[r2SCANh] FrOsF6 (space group R-3m), -1% biaxial strain in the (10-10) plane: maximum site-projected spin moment = 1.707 μB, energy relative to the unstrained structure = 0.384 meV per atom, average in-plane stress (tensile positive) = -0.326 GPa
[PBEsol] ScSbNi2O6 (space group R3), -1% biaxial strain in the (11-20) plane (remark: not the ground state): maximum site-projected spin moment = 1.565 μB, energy relative to the unstrained structure = 1.933 meV per atom, average in-plane stress (tensile positive) = -2.911 GPa; vs expt.: ScSbNi2O6 (R3): ordered moment 1.87 μB (for Ni, in a helical model with equal moments, at 1.7 K, by neutron diffraction, on a powder)
[AM05] SrTiF5 (space group C2/c), at 6 GPa: maximum site-projected spin moment = 0.904 μB
[AM05+U+SOC] cobalt platinum oxide CoPt₃O₆ (space group Cmmm, no. 65), at 2 GPa (remark: not the ground state): maximum site-projected spin moment = 2.773 μB, maximum absolute site-resolved orbital moment m_orb = 0.254 μB
[rVV10] VSeBr (space group P21/m): maximum site-projected spin moment = 1.876 μB
[PBEsol] Mn₂Pb₃Se₂Te₃ (space group R3m, no. 160) (remark: not the ground state): maximum site-projected spin moment = 4.408 μB
[PBEsol] magnesium vanadium oxide Mg₃VO₄ (space group P2/c, no. 13), (100) plane strained biaxially by -3.6%, remaining dimensions unchanged: maximum site-projected spin moment = 1.827 μB, average in-plane stress (tensile positive) = -16.86 GPa
[PBEsol+SOC] HfVSi₂O₇ (space group C2, no. 5), at 1.5 GPa: maximum site-projected spin moment = 2.579 μB, maximum absolute site-resolved orbital moment m_orb = 0.049 μB
[r2SCAN+SOC] NiPSe3 (space group C2/m) (remark: not the ground state): maximum site-projected spin moment = 1.334 μB, maximum absolute site-resolved orbital moment m_orb = 0.068 μB
[rVV10] nickel tungsten fluoride NiWF₆ (space group R3̄, no. 148): maximum site-projected spin moment = 1.456 μB
[HSE06] MoN₂F₄ (space group P1̄, no. 2), uniaxial strain ε = +0.8% along [100]: maximum site-projected spin moment = 1.215 μB
[r2SCAN] intermetallic PtNi₅ (space group P6̄m2, no. 187), +1.5% isotropic strain within the (0001) plane (remark: doubtful: the cells may be in different spin or electronic states, so their differences needn't come from the stated change): maximum site-projected spin moment = 0.939 μB, energy relative to the unstrained structure = -0.811 meV per atom, average in-plane stress (tensile positive) = 3.798 GPa